crystal  space group  case  functional  remark  highest optical phonon frequency at Γ [cm^-1]  measured
tetradymite-type Bi2Te2Se  -  +3% uniaxial strain along [1-100], other dimensions held  PET-OMat-S+D3(BJ) (machine-learned potential)  without LO-TO splitting  145  Bi2Te2Se (R-3m): highest zone-centre phonon 155 cm⁻¹ (at 10 K, by Raman scattering, on a single crystal)
tetragonal SrReGe  P4/nmm  -  GAM  without LO-TO splitting  231  -
orthorhombic V2Al  Cmcm  +1% biaxial strain in the (010) plane  DFT (r2SCAN)  without LO-TO splitting  390  -
hexagonal ZrTiN2  P-6m2  -  DFT-PBEsol  without LO-TO splitting  679  -
orthorhombic Ta2Pb  Cmcm  -  DFT (r2SCAN)  without LO-TO splitting  168  -
tetragonal Ag2ZnPbTe4  I-42m  at 3 GPa  DFT-PBEsol  without LO-TO splitting  206  -
orthorhombic CdSbP  I2_12_12_1  -  SevenNet-l3i5 (machine-learned potential)  without LO-TO splitting  308  -
tetragonal Ti5WCu2  I4/mmm  -  PET-OMat-S (machine-learned potential)  without LO-TO splitting  238  -
orthorhombic RuRh3  Pmmm  -  PET-OMAD-S (machine-learned potential)  without LO-TO splitting  234  -
triclinic SiAsS  P-1  -  vdW-DF3-opt1  without LO-TO splitting  522  -
NaHgInBr6  P312  -  PET-OMat-S+D3(BJ) (machine-learned potential)  without LO-TO splitting  171  -
monoclinic In4Al2AsPSb4  C2  -  DFT (r2SCAN)  without LO-TO splitting  341  -
MgHfSiO5  Cc  at 12 GPa  DFT (r2SCAN)  without LO-TO splitting  1054  -
TaV2Mo5  I4/mmm  -  HISS  without LO-TO splitting  347  -
orthorhombic Sn2Ge5C  Cmm2  +1.6% biaxial strain in the (100) plane, other dimensions held  PET-OMat-S (machine-learned potential)  without LO-TO splitting  442  -
chalcopyrite CGSe  I-42d  at 4 GPa  DFT-PBEsol  without LO-TO splitting  264  CuGaSe2 (I-42d) at ambient pressure: highest zone-centre phonon 257 cm⁻¹ (polarised infrared reflectivity)
BaLa  P-3m1  -  HSE03+SOC  without LO-TO splitting  102  -
hexagonal Ru5Cu  P-62m  -  hybrid DFT (HSE06)  without LO-TO splitting  264  -
orthorhombic TaMoAu2  Pmmm  -  DFT-PBEsol  without LO-TO splitting  205  -
tetragonal CdSiN2  I-42d  at 6 GPa  DFT (r2SCAN)  without LO-TO splitting  953  -
tetragonal YVSe4  I4_1/a  -  PET-OMAD-S (machine-learned potential)  without LO-TO splitting  343  -
Pd8Al  I4/mmm  -  GFN1-xTB (tight binding)  without LO-TO splitting  180  -
tetragonal ScNbMoGa  P4mm  -  hybrid DFT (HSE06)  without LO-TO splitting  281  -
In3Sn2  P-3m1  -  MACE-MPA-0 (machine-learned potential)  without LO-TO splitting  108  -